DFT results

crystal  symmetry  case  functional  remark  result  measured
orthorhombic NaCaClBr2  Cmcm  -  GGA-PBEsol  -  reciprocal of the direction-averaged inverse hole effective mass 1.275 m₀; arithmetic mean of the Voigt and Reuss shear moduli 8.33 GPa; Hill-averaged Young's modulus 22.28 GPa; ω_max(Γ) of the simulation cell 235.1 1/cm; Hill-averaged Poisson ratio 0.338; speed of sound (longitudinal, polycrystalline) 3.274 km/s  -
tetragonal Ca2AgAl7  P-4m2  on the lattice of La2AgAl7  HSE06 hybrid DFT  -  calculated band gap 0.00 eV  -
tetragonal Fr5HF4  I4/m  -  LAK  doubtful: it includes the strain energy of another functional's geometry  E_form -2.31 eV/atom  -
rhombohedral MgPb4S5  R3m  -  r2SCAN meta-GGA  -  E_form -0.70 eV/atom  -
rhombohedral MgAgCl3  R-3  +3% biaxial strain in the (0001) plane  r2SCAN+D3(BJ)-ATM  -  volume 22.2 Å3/atom  -
trigonal HfZr3C2As2  P3m1  -  HSE06 hybrid DFT  doubtful: it includes the strain energy of another functional's geometry  E_form -1.15 eV/atom  -
TiNiSi4  R-3m  -1.5% uniaxial strain along [11-20]  PET-OMat-S (machine-learned potential)  -  volume 14.8 Å3/atom  -
rhombohedral CaB2GeO6  R-3  -  HLE16  -  mean electronic dielectric constant ε_∞ 2.884; orientationally averaged refractive index in the long-wavelength limit 1.698; extraordinary minus ordinary refractive index -0.140  -
monoclinic Cs2KRbAu2P2  Pm  -  mBJ  -  calculated band gap 1.44 eV  -
Au2AgGa  R-3m  -  GGA-PBEsol  -  volumetric mass density 14.19 g/cm^3; average distance from each atom to its closest neighbor 2.757 angstrom; lattice parameter a 2.953 angstrom; c 26.58 angstrom; average Ga-site bond length (12 nearest neighbors) 2.835 angstrom  -
Cu8Ga  I4/mmm  on the lattice of Pd8Ga  PET-OMat-S (machine-learned potential)  without LO-TO splitting  highest Γ-point phonon frequency 120 1/cm  -
Na2FeBr4  Cmmm  -  r2SCAN meta-GGA  -  E_form -1.43 eV/atom  -
monoclinic SnPbGe3Si3  Pm  -  MACE-MPA-0 (machine-learned potential)  -  E_form 0.16 eV/atom  -
wurtzite CdTe  -  +1% uniaxial strain along [0001], other dimensions held  sX-LDA  without LO-TO splitting  highest Γ-point phonon frequency 145 1/cm  unstrained CdTe (F-43m): highest zone-centre phonon = 141 cm⁻¹ (Raman scattering)
rhombohedral NaIrS2  R-3m  -  HSE06 hybrid DFT  -  volume 17.7 Å3/atom  -
monoclinic AsTe2  C2/m  +4.5% shear strain between [001] and [010]  HSE06 hybrid DFT  doubtful: this method may have relaxed the cell to another structure than the given one  strain energy per atom -0.277 meV atom⁻¹; shear stress 0.172 GPa  -
rhombohedral CsK2BiF6  R3  -  evGW@r2SCAN  -  calculated band gap 8.76 eV  -
FeSi-type RuSi  P2_13  +2.25% biaxial strain in the (001) plane  HSE12s  -  calculated band gap 0.56 eV  unstrained RuSi (P213): band gap = 0.31 eV (activated resistivity)
hexagonal YFBr2  P6_3/mmc  -  HSE06+D3  -  lattice parameter a 3.959 angstrom; c 14.36 angstrom; volumetric mass density 4.564 g/cm^3; average distance from each atom to its closest neighbor 2.635 angstrom  -
trigonal MgHg2Cd3S3Te3  P31m  -  DFT-LDA  -  volume 28.1 Å3/atom  -
ZnGe  C2/m  -  optB86b-vdW  -  N(E) within ~0.2 eV of E_F 0.209 states/eV per atom; Fermi velocity averaged over the Fermi surface 9.608 10⁵ m/s  -
monoclinic Ba3In2As3P  C2  at 2 GPa  GGA-PBEsol  -  lowest q = 0 optical phonon frequency ν_opt (minus sign if imaginary) 41.20 1/cm  -
tetragonal ZnSc2InN  P4/mmm  on the lattice of MgSc2InN  r2SCAN meta-GGA  -  N(E) within ~0.2 eV of E_F 0.312 states/eV per atom; free-carrier plasma energy in the ab plane 2.986 eV; direction-averaged resistivity scaling figure of merit (ρ_0λ) 30.02 10⁻¹⁶ Ω m²; resistivity–mean free path product in the basal plane 28.07 10⁻¹⁶ Ω m²  -
trigonal Al2BAs3  P3m1  -1% uniaxial strain along [0001]  PET-OMAD-S (machine-learned potential)  -  volume 19.7 Å3/atom  -